DFT results

PBE+D3(BJ) run on TiSeTe (No. 160) finished: average volume per atom = 24 Å³/atom
r2SCAN+D3(BJ)-ATM run on AgCd2CCl (No. 25), P4mm ordering finished: average volume per atom = 18 Å³/atom
SevenNet-0 (machine-learned potential) run on scandium zinc thallium carbide ScZnTlC2 (No. 115) finished: average volume per atom = 16 Å³/atom
r²SCAN run on In8SeSTe6 (No. 35), pressurized to 1 GPa finished: average volume per atom = 31 Å³/atom
MACE-MPA-0 (machine-learned potential) run on cubic tungsten carbide, -1.5% (110) biaxial strain finished: average volume per atom = 10 Å³/atom [lab value: unstrained WC (P-6m2): volume = 10.38 Å³/atom (diffraction)]
SevenNet-0 (machine-learned potential) run on SrBiO2I (No. 63) finished: average volume per atom = 24 Å³/atom [lab value: volume = 22.80 Å³/atom (diffraction)]
MACE-MPA-0 (machine-learned potential) run on tungsten molybdenum nitride WMo7N8 (No. 156), +1% (0001) biaxial strain finished: average volume per atom = 10 Å³/atom
RPBE run on Ta2Nb2C2TeS (No. 25) finished: average volume per atom = 15 Å³/atom
GGA-PBEsol run on indium gallium aluminum phosphide In2Ga3AlP6 (No. 8), pressurized to 3 GPa finished: average volume per atom = 19 Å³/atom
SevenNet-0 (machine-learned potential) run on Ca6As2Cl3Br3 (P-4m2) finished: average volume per atom = 29 Å³/atom
GGA-PBEsol run on manganese thallium sulfide Mn2TlS2 (No. 139) finished: average volume per atom = 17 Å³/atom
GGA-PBEsol run on layered hexagonal AlN (P63/mmc) finished: average volume per atom = 10 Å³/atom [lab value: AlN (P63mc): volume = 10.43 Å³/atom (diffraction)]
MACE-MPA-0+D3(BJ) (machine-learned potential) run on barium calcium titanium oxide Ba2CaTi3O9 (No. 38) finished: average volume per atom = 13 Å³/atom
SevenNet-0 (machine-learned potential) run on PbGe4Se3Te2 (R3m) finished: average volume per atom = 27 Å³/atom
GGA-PBE run on barium strontium hafnium oxide BaSrHf2O6 (No. 123), pressurized to 10 GPa finished: average volume per atom = 14 Å³/atom
MACE-MPA-0 (machine-learned potential) run on sodium bismuth sulfide (No. 123) finished: average volume per atom = 23 Å³/atom